DFT results

DFT-HSE06 run on La6As3P (Cm, monoclinic), +1.5% uniaxial deformation along [100] finished: cell volume per atom = 34 Å3/atom
DFT-HSE06 run on Gd3GaO (Pm-3m, cubic), -3.6% uniaxial deformation along [001] (remark: not the ground state) finished: magnetization M = 4.5 μB per atom
HISS run on MnCr2Se4 (P-1, triclinic), -3% equibiaxial strain in (001), other strain components zero (remark: doubtful) finished: largest local spin magnetic moment μ_spin = 4.562 μ_B, E_strained − E_unstrained = 20.90 meV per atom, ⟨σ∥⟩ (tension positive) = -5.711 GPa
DFT-r2SCAN run on SiO2 (I41/amd) finished: calculated smallest valence-to-conduction band gap at the same k-point = 7.941 eV; vs experiment: SiO2 (P42/mnm): optical gap 8.75 eV (single crystal, 290 K, optical absorption threshold)
DFT-PBEsol run on VGa (Cmcm), on the lattice of TaGa finished: min. optical phonon freq. at Γ (imag. as negative) = 52.08 cm⁻¹
PET-OMat-S (machine-learned potential) run on AgAuSn8 (C222, orthorhombic), +1% isotropic strain within the (100) plane finished: E_strained − E_unstrained = 1.022 meV per atom, ⟨σ∥⟩ (tension positive) = 0.556 GPa
DFT-PBEsol run on Ti4Si3GeS4 (I-42m, tetragonal) finished: incompressibility = 142 GPa
AM05 run on Pb3SnS3Se (R3m) (remark: doubtful: it includes the strain energy of another functional's geometry) finished: formation energy per atom = -0.5 eV/atom
DFT-PBEsol run on Ag2CdSiS3Te (Cm, monoclinic) (remark: without LO-TO splitting) finished: highest optical phonon frequency at Γ = 491 cm⁻¹
HISS run on NaAlSnS4 (I-4, tetragonal) (remark: without LO-TO splitting) finished: highest optical phonon frequency at Γ = 471 cm⁻¹
DFT-r2SCAN run on Li3NbS3Te (R3m, rhombohedral) finished: cell volume per atom = 30 Å3/atom
MEAM (force field) run on γ′-TiCo3, +0.75% isotropic strain within the (001) plane finished: cell volume per atom = 12 Å3/atom; vs experiment: unstrained TiCo3 (Pm-3m): volume 11.80 Å³/atom (diffraction)